ZrSnO4 (#141) by revPBE (remark: doubtful: it includes the strain energy of another functional's geometry) -> E_f -2.1 eV per atom
GeBiSbTe4 (Pm), sheet, 2 layers by r2SCAN+rVV10 (remark: doubtful) -> IP 4.2 eV
wurtzite GaAs (P63mc) by r2SCAN meta-GGA -> computed electronic band gap 0.6 eV; vs experiment: GaAs (phase not stated): band gap = 1.43 eV (low-temperature grown)
W2C (#60), neutral missing W atom (v(W)), 24-site supercell, μ_W at the W-rich limit by DFT (PBEsol) -> energy of formation 2.2 eV
Sn4As3 (#166), (10-11) surface, 3.5 Å thin film by PBE+D3(BJ) -> γ_surf 0.7 J/m2
IrCoGeSi (#4), (100) surface, 9.3 Å thin film by DFT (PBEsol) -> computed electronic band gap 0.0 eV
epsilon-GaSe, two-dimensional crystal, layer number N = 1 by PBE+D3(BJ) -> computed electronic band gap 2.1 eV; vs experiment: GaSe (single tetralayer (Se-Ga-Ga-Se), P-6m2): optical gap = 3.3 eV (monolayer, cathodoluminescence)
AgGaBr4 (#12) by PBE+D3(BJ) -> electron effective mass m* 0.35 m0
YScSi2O7 (#5), N-for-O substitution (N(O)) (site 4 of 4), x_N = 4.76% by DFT (PBEsol) -> computed widest band gap in the vicinity of the Fermi level 2.933 eV, computed highest occupied to lowest unoccupied eigenvalue gap 1.130 eV
ThCu2Si2 (#129), (100) surface, 4.1 Å thin film by r2SCAN+SOC (remark: doubtful: it includes the strain energy of another functional's geometry) -> γ_surf 1.5 J/m2
BP (#166) by SevenNet-l3i5 (machine-learned potential) -> E_f -0.4 eV per atom; vs experiment: BP (cubic, F-43m): formation enthalpy = -115.5 kJ/mol (298 K)
Al5P3N2 (#160) by HSE06 hybrid DFT -> computed minimum direct band gap 0.670 eV